Computed values

Calculations on spinel zinc gallium oxide (temperature: 300) with Boltzmann equation in r²SCAN yield an orientationally averaged κ_lat at room temperature from r2SCAN of 23.8 W/mK, a lattice thermal conductivity along the least conductive direction at room temperature (BTE, r2SCAN) of 23.80 W/mK, a max-to-min anisotropy ratio of the phonon thermal conductivity at room temperature from r²SCAN BTE calculations of 1.00, a r2SCAN BTE mode-averaged phonon linewidth normalized by frequency at room temperature of 1.54 % and a fraction of the phonon thermal conductivity carried by interband tunneling at room temperature (r2SCAN BTE) of 3.28 %. Experiment gives it a thermal conductivity of 22.1 W/(m K) (spinel, single crystal, 298 K).
Calculations on Mo3N2 (C2/m) (temperature: 300) with Boltzmann equation in r²SCAN (remark: without scattering by electrons; metallic, and in good metals electrons carry most of the heat; the lattice part leaves out scattering by electrons, so may be too high) yield an orientationally averaged κ_lat at room temperature from r2SCAN of 18.5 W/mK, a lattice thermal conductivity along the least conductive direction at room temperature (BTE, r2SCAN) of 17.48 W/mK and a max-to-min anisotropy ratio of the phonon thermal conductivity at room temperature from r²SCAN BTE calculations of 1.12.
With Boltzmann equation in r²SCAN, we obtain for CaBi2Se4 (Pnma) (temperature: 300) an orientationally averaged κ_lat at room temperature from r2SCAN of 0.65 W/mK, a lattice thermal conductivity along the least conductive direction at room temperature (BTE, r2SCAN) of 0.51 W/mK, a max-to-min anisotropy ratio of the phonon thermal conductivity at room temperature from r²SCAN BTE calculations of 1.78, a r2SCAN BTE mode-averaged phonon linewidth normalized by frequency at room temperature of 6.84 % and a fraction of the phonon thermal conductivity carried by interband tunneling at room temperature (r2SCAN BTE) of 42.05 %.
Calculations on BaSrLuBiO6 (P2_1) (temperature: 300) with Boltzmann equation in r²SCAN yield an orientationally averaged κ_lat at room temperature from r2SCAN of 2.69 W/mK, a lattice thermal conductivity along the least conductive direction at room temperature (BTE, r2SCAN) of 2.56 W/mK, a max-to-min anisotropy ratio of the phonon thermal conductivity at room temperature from r²SCAN BTE calculations of 1.10, a r2SCAN BTE mode-averaged phonon linewidth normalized by frequency at room temperature of 3.36 % and a fraction of the phonon thermal conductivity carried by interband tunneling at room temperature (r2SCAN BTE) of 16.14 %.
With Boltzmann equation in r²SCAN, we obtain for BaBS3 (P2_1/c) (temperature: 300) an orientationally averaged κ_lat at room temperature from r2SCAN of 0.79 W/mK, a lattice thermal conductivity along the least conductive direction at room temperature (BTE, r2SCAN) of 0.60 W/mK, a max-to-min anisotropy ratio of the phonon thermal conductivity at room temperature from r²SCAN BTE calculations of 1.81, a r2SCAN BTE mode-averaged phonon linewidth normalized by frequency at room temperature of 3.70 % and a fraction of the phonon thermal conductivity carried by interband tunneling at room temperature (r2SCAN BTE) of 19.00 %.
With Boltzmann equation in r²SCAN, we obtain for Mg2HgTe3 (Imm2) (temperature: 300) an orientationally averaged κ_lat at room temperature from r2SCAN of 1.91 W/mK, a lattice thermal conductivity along the least conductive direction at room temperature (BTE, r2SCAN) of 1.66 W/mK, a max-to-min anisotropy ratio of the phonon thermal conductivity at room temperature from r²SCAN BTE calculations of 1.38, a r2SCAN BTE mode-averaged phonon linewidth normalized by frequency at room temperature of 2.61 % and a fraction of the phonon thermal conductivity carried by interband tunneling at room temperature (r2SCAN BTE) of 3.35 %.
With Boltzmann equation in r²SCAN, we obtain for SrZrGe2O7 (C2) (temperature: 300) an orientationally averaged κ_lat at room temperature from r2SCAN of 2.47 W/mK, a lattice thermal conductivity along the least conductive direction at room temperature (BTE, r2SCAN) of 1.82 W/mK, a max-to-min anisotropy ratio of the phonon thermal conductivity at room temperature from r²SCAN BTE calculations of 1.71, a r2SCAN BTE mode-averaged phonon linewidth normalized by frequency at room temperature of 3.36 % and a fraction of the phonon thermal conductivity carried by interband tunneling at room temperature (r2SCAN BTE) of 15.85 %.
Calculations on Hg2ZnS3 (Cc) (temperature: 300) with Boltzmann equation in r²SCAN yield an orientationally averaged κ_lat at room temperature from r2SCAN of 0.582 W/mK, a lattice thermal conductivity along the least conductive direction at room temperature (BTE, r2SCAN) of 0.47 W/mK, a max-to-min anisotropy ratio of the phonon thermal conductivity at room temperature from r²SCAN BTE calculations of 1.61, a r2SCAN BTE mode-averaged phonon linewidth normalized by frequency at room temperature of 5.48 % and a fraction of the phonon thermal conductivity carried by interband tunneling at room temperature (r2SCAN BTE) of 25.64 %.
Calculations on Cu2ZnSiTe2Se2 (C2) (temperature: 300) with Boltzmann equation in r²SCAN yield an orientationally averaged κ_lat at room temperature from r2SCAN of 3.89 W/mK, a lattice thermal conductivity along the least conductive direction at room temperature (BTE, r2SCAN) of 3.27 W/mK, a max-to-min anisotropy ratio of the phonon thermal conductivity at room temperature from r²SCAN BTE calculations of 1.34, a r2SCAN BTE mode-averaged phonon linewidth normalized by frequency at room temperature of 2.73 % and a fraction of the phonon thermal conductivity carried by interband tunneling at room temperature (r2SCAN BTE) of 2.84 %.
With Boltzmann equation in r²SCAN, we obtain for Li2Sr2Ge5O13 (P-1) (temperature: 300) an orientationally averaged κ_lat at room temperature from r2SCAN of 1.34 W/mK, a lattice thermal conductivity along the least conductive direction at room temperature (BTE, r2SCAN) of 1.06 W/mK, a max-to-min anisotropy ratio of the phonon thermal conductivity at room temperature from r²SCAN BTE calculations of 1.49, a r2SCAN BTE mode-averaged phonon linewidth normalized by frequency at room temperature of 5.30 % and a fraction of the phonon thermal conductivity carried by interband tunneling at room temperature (r2SCAN BTE) of 45.00 %.
With Boltzmann equation in r²SCAN, we obtain for Sr2La2O5 (C2/c) (temperature: 300) an orientationally averaged κ_lat at room temperature from r2SCAN of 3.04 W/mK, a lattice thermal conductivity along the least conductive direction at room temperature (BTE, r2SCAN) of 1.86 W/mK, a max-to-min anisotropy ratio of the phonon thermal conductivity at room temperature from r²SCAN BTE calculations of 2.55, a r2SCAN BTE mode-averaged phonon linewidth normalized by frequency at room temperature of 4.11 % and a fraction of the phonon thermal conductivity carried by interband tunneling at room temperature (r2SCAN BTE) of 14.57 %.
With Boltzmann equation in r²SCAN, we obtain for YNiSb (F-43m) (temperature: 300) an orientationally averaged κ_lat at room temperature from r2SCAN of 9.1 W/mK, a lattice thermal conductivity along the least conductive direction at room temperature (BTE, r2SCAN) of 9.10 W/mK, a max-to-min anisotropy ratio of the phonon thermal conductivity at room temperature from r²SCAN BTE calculations of 1.00, a r2SCAN BTE mode-averaged phonon linewidth normalized by frequency at room temperature of 0.80 % and a fraction of the phonon thermal conductivity carried by interband tunneling at room temperature (r2SCAN BTE) of 1.00 %. Experimentally, it has a thermal conductivity of 2.3 W/(m K) (300 K, lattice part).
With Boltzmann equation in r²SCAN, we obtain for ZnGaAsS (R3m) (temperature: 300) an orientationally averaged κ_lat at room temperature from r2SCAN of 19.97 W/mK, a lattice thermal conductivity along the least conductive direction at room temperature (BTE, r2SCAN) of 19.87 W/mK, a max-to-min anisotropy ratio of the phonon thermal conductivity at room temperature from r²SCAN BTE calculations of 1.01, a r2SCAN BTE mode-averaged phonon linewidth normalized by frequency at room temperature of 1.42 % and a fraction of the phonon thermal conductivity carried by interband tunneling at room temperature (r2SCAN BTE) of 0.53 %.
Calculations on GeVO4 (I41md) (temperature: 300) with Boltzmann equation in r²SCAN (remark: without scattering by spins) yield an orientationally averaged κ_lat at room temperature from r2SCAN of 16.15 W/mK, a lattice thermal conductivity along the least conductive direction at room temperature (BTE, r2SCAN) of 15.04 W/mK and a max-to-min anisotropy ratio of the phonon thermal conductivity at room temperature from r²SCAN BTE calculations of 1.22.
With Boltzmann equation in r²SCAN, we obtain for ScB3O6 (Ibam) (temperature: 300) an orientationally averaged κ_lat at room temperature from r2SCAN of 7.19 W/mK, a lattice thermal conductivity along the least conductive direction at room temperature (BTE, r2SCAN) of 5.68 W/mK, a max-to-min anisotropy ratio of the phonon thermal conductivity at room temperature from r²SCAN BTE calculations of 1.72, a r2SCAN BTE mode-averaged phonon linewidth normalized by frequency at room temperature of 2.01 % and a fraction of the phonon thermal conductivity carried by interband tunneling at room temperature (r2SCAN BTE) of 8.05 %.
With Boltzmann equation in r²SCAN, we obtain for ZrIrSb (F-43m) (temperature: 300) an orientationally averaged κ_lat at room temperature from r2SCAN of 19.48 W/mK, a lattice thermal conductivity along the least conductive direction at room temperature (BTE, r2SCAN) of 19.48 W/mK, a max-to-min anisotropy ratio of the phonon thermal conductivity at room temperature from r²SCAN BTE calculations of 1.00, a r2SCAN BTE mode-averaged phonon linewidth normalized by frequency at room temperature of 0.30 % and a fraction of the phonon thermal conductivity carried by interband tunneling at room temperature (r2SCAN BTE) of 0.24 %. In the lab, it shows a thermal conductivity of 9.5 W/(m K) (polycrystal, 97% dense, 300 K, laser flash).
Calculations on La2I3Cl3 (Cm) (temperature: 300) with Boltzmann equation in r²SCAN+rVV10 (remark: relaxed again to an a axis 12% shorter than its try's) yield an orientationally averaged κ_lat at room temperature from r2SCAN of 0.76 W/mK, a lattice thermal conductivity along the least conductive direction at room temperature (BTE, r2SCAN) of 0.43 W/mK, a max-to-min anisotropy ratio of the phonon thermal conductivity at room temperature from r²SCAN BTE calculations of 2.95, a r2SCAN BTE mode-averaged phonon linewidth normalized by frequency at room temperature of 4.10 % and a fraction of the phonon thermal conductivity carried by interband tunneling at room temperature (r2SCAN BTE) of 16.00 %.
With Boltzmann equation in r²SCAN, we obtain for MgGeTeO6 (P4_2nm) (temperature: 300) an orientationally averaged κ_lat at room temperature from r2SCAN of 23.52 W/mK, a lattice thermal conductivity along the least conductive direction at room temperature (BTE, r2SCAN) of 22.20 W/mK, a max-to-min anisotropy ratio of the phonon thermal conductivity at room temperature from r²SCAN BTE calculations of 1.18, a r2SCAN BTE mode-averaged phonon linewidth normalized by frequency at room temperature of 0.81 % and a fraction of the phonon thermal conductivity carried by interband tunneling at room temperature (r2SCAN BTE) of 1.52 %.
With Boltzmann equation in r²SCAN, we obtain for orthorhombic BeSiN2 (Pna21) (temperature: 300) an orientationally averaged κ_lat at room temperature from r2SCAN of 144.79 W/mK, a lattice thermal conductivity along the least conductive direction at room temperature (BTE, r2SCAN) of 139.97 W/mK, a max-to-min anisotropy ratio of the phonon thermal conductivity at room temperature from r²SCAN BTE calculations of 1.06, a r2SCAN BTE mode-averaged phonon linewidth normalized by frequency at room temperature of 0.16 % and a fraction of the phonon thermal conductivity carried by interband tunneling at room temperature (r2SCAN BTE) of 0.19 %.
With Boltzmann equation in r²SCAN, we obtain for CaSiTeO6 (P312) (temperature: 300) an orientationally averaged κ_lat at room temperature from r2SCAN of 13.88 W/mK, a lattice thermal conductivity along the least conductive direction at room temperature (BTE, r2SCAN) of 6.18 W/mK, a max-to-min anisotropy ratio of the phonon thermal conductivity at room temperature from r²SCAN BTE calculations of 2.87, a r2SCAN BTE mode-averaged phonon linewidth normalized by frequency at room temperature of 0.90 % and a fraction of the phonon thermal conductivity carried by interband tunneling at room temperature (r2SCAN BTE) of 1.00 %.
Calculations on SrIn2As2 (R-3m) (temperature: 300) with Boltzmann equation in r²SCAN (remark: without scattering by electrons) yield an orientationally averaged κ_lat at room temperature from r2SCAN of 5.78 W/mK, a lattice thermal conductivity along the least conductive direction at room temperature (BTE, r2SCAN) of 5.21 W/mK and a max-to-min anisotropy ratio of the phonon thermal conductivity at room temperature from r²SCAN BTE calculations of 1.17.
With Boltzmann equation in r²SCAN, we obtain for chalcopyrite copper gallium ditelluride (temperature: 300) an orientationally averaged κ_lat at room temperature from r2SCAN of 11.8 W/mK, a lattice thermal conductivity along the least conductive direction at room temperature (BTE, r2SCAN) of 11.74 W/mK, a max-to-min anisotropy ratio of the phonon thermal conductivity at room temperature from r²SCAN BTE calculations of 1.00, a r2SCAN BTE mode-averaged phonon linewidth normalized by frequency at room temperature of 1.01 % and a fraction of the phonon thermal conductivity carried by interband tunneling at room temperature (r2SCAN BTE) of 1.30 %. Measurements on CuGaTe2 (I-42d) find a thermal conductivity of 8 W/(m K) (polycrystal, 295 K, laser flash with Dulong-Petit heat capacity).
Calculations on Cd3BeS4 (Pmn2_1) (temperature: 300) with Boltzmann equation in r²SCAN yield an orientationally averaged κ_lat at room temperature from r2SCAN of 5.56 W/mK, a lattice thermal conductivity along the least conductive direction at room temperature (BTE, r2SCAN) of 4.92 W/mK, a max-to-min anisotropy ratio of the phonon thermal conductivity at room temperature from r²SCAN BTE calculations of 1.22, a r2SCAN average phonon linewidth-to-frequency ratio at room temperature of 1.2 % and a fraction of the phonon thermal conductivity carried by interband tunneling at room temperature (r2SCAN BTE) of 1.82 %.
Calculations on kesterite Cu2BeSnS4 (temperature: 300) with Boltzmann equation in r²SCAN yield an orientationally averaged κ_lat at room temperature from r2SCAN of 6.9 W/mK, a lattice thermal conductivity along the least conductive direction at room temperature (BTE, r2SCAN) of 6.91 W/mK, a max-to-min anisotropy ratio of the phonon thermal conductivity at room temperature from r²SCAN BTE calculations of 1.01, a r2SCAN BTE mode-averaged phonon linewidth normalized by frequency at room temperature of 2.34 % and a fraction of the phonon thermal conductivity carried by interband tunneling at room temperature (r2SCAN BTE) of 1.80 %.
With Boltzmann equation in r²SCAN, we obtain for Ca2Ge3O8 (C2/m) (temperature: 300) an orientationally averaged κ_lat at room temperature from r2SCAN of 7.5 W/mK, a lattice thermal conductivity along the least conductive direction at room temperature (BTE, r2SCAN) of 6.04 W/mK, a max-to-min anisotropy ratio of the phonon thermal conductivity at room temperature from r²SCAN BTE calculations of 1.64, a r2SCAN BTE mode-averaged phonon linewidth normalized by frequency at room temperature of 2.49 % and a fraction of the phonon thermal conductivity carried by interband tunneling at room temperature (r2SCAN BTE) of 6.46 %.
With Boltzmann equation in r²SCAN, we obtain for monoclinic copper germanium sulphide (temperature: 300) an orientationally averaged κ_lat at room temperature from r2SCAN of 6.01 W/mK, a lattice thermal conductivity along the least conductive direction at room temperature (BTE, r2SCAN) of 5.77 W/mK, a max-to-min anisotropy ratio of the phonon thermal conductivity at room temperature from r²SCAN BTE calculations of 1.10 and a r2SCAN BTE mode-averaged phonon linewidth normalized by frequency at room temperature of 3.45 %. When it is measured, the thermal conductivity is 1.2 W/(m K) (polycrystal, 298 K).
With Boltzmann equation in r²SCAN, we obtain for NaLaScSbO6 (P21) (temperature: 300) an orientationally averaged κ_lat at room temperature from r2SCAN of 3.08 W/mK, a lattice thermal conductivity along the least conductive direction at room temperature (BTE, r2SCAN) of 2.38 W/mK, a max-to-min anisotropy ratio of the phonon thermal conductivity at room temperature from r²SCAN BTE calculations of 1.48, a r2SCAN BTE mode-averaged phonon linewidth normalized by frequency at room temperature of 3.18 % and a fraction of the phonon thermal conductivity carried by interband tunneling at room temperature (r2SCAN BTE) of 17.25 %.
With Boltzmann equation in r²SCAN, we obtain for CuHgInTe3 (C222_1) (temperature: 300) (remark: without scattering by electrons) an orientationally averaged κ_lat at room temperature from r2SCAN of 1.53 W/mK, a lattice thermal conductivity along the least conductive direction at room temperature (BTE, r2SCAN) of 1.03 W/mK and a max-to-min anisotropy ratio of the phonon thermal conductivity at room temperature from r²SCAN BTE calculations of 1.78.
Calculations on Hg2CdS3 (Imm2) (temperature: 300) with Boltzmann equation in r²SCAN yield an orientationally averaged κ_lat at room temperature from r2SCAN of 0.735 W/mK, a lattice thermal conductivity along the least conductive direction at room temperature (BTE, r2SCAN) of 0.58 W/mK, a max-to-min anisotropy ratio of the phonon thermal conductivity at room temperature from r²SCAN BTE calculations of 1.50, a r2SCAN BTE mode-averaged phonon linewidth normalized by frequency at room temperature of 6.96 % and a fraction of the phonon thermal conductivity carried by interband tunneling at room temperature (r2SCAN BTE) of 18.31 %.
With Boltzmann equation in r²SCAN, we obtain for Al4SiC4 (Pnma) (temperature: 300) an orientationally averaged κ_lat at room temperature from r2SCAN of 18.6 W/mK, a lattice thermal conductivity along the least conductive direction at room temperature (BTE, r2SCAN) of 16.55 W/mK, a max-to-min anisotropy ratio of the phonon thermal conductivity at room temperature from r²SCAN BTE calculations of 1.23, a r2SCAN BTE mode-averaged phonon linewidth normalized by frequency at room temperature of 1.99 % and a fraction of the phonon thermal conductivity carried by interband tunneling at room temperature (r2SCAN BTE) of 4.12 %.
Calculations on AgGaTeSe (Cc) (temperature: 300) with Boltzmann equation in r²SCAN yield an orientationally averaged κ_lat at room temperature from r2SCAN of 1.02 W/mK, a lattice thermal conductivity along the least conductive direction at room temperature (BTE, r2SCAN) of 1.00 W/mK, a max-to-min anisotropy ratio of the phonon thermal conductivity at room temperature from r²SCAN BTE calculations of 1.08, a r2SCAN BTE mode-averaged phonon linewidth normalized by frequency at room temperature of 4.20 % and a fraction of the phonon thermal conductivity carried by interband tunneling at room temperature (r2SCAN BTE) of 9.00 %.
Calculations on LuMoO4 (P-1) (temperature: 300) with Boltzmann equation in r²SCAN yield an orientationally averaged κ_lat at room temperature from r2SCAN of 7.76 W/mK, a lattice thermal conductivity along the least conductive direction at room temperature (BTE, r2SCAN) of 5.58 W/mK, a max-to-min anisotropy ratio of the phonon thermal conductivity at room temperature from r²SCAN BTE calculations of 1.76, a r2SCAN BTE mode-averaged phonon linewidth normalized by frequency at room temperature of 1.60 % and a fraction of the phonon thermal conductivity carried by interband tunneling at room temperature (r2SCAN BTE) of 3.18 %.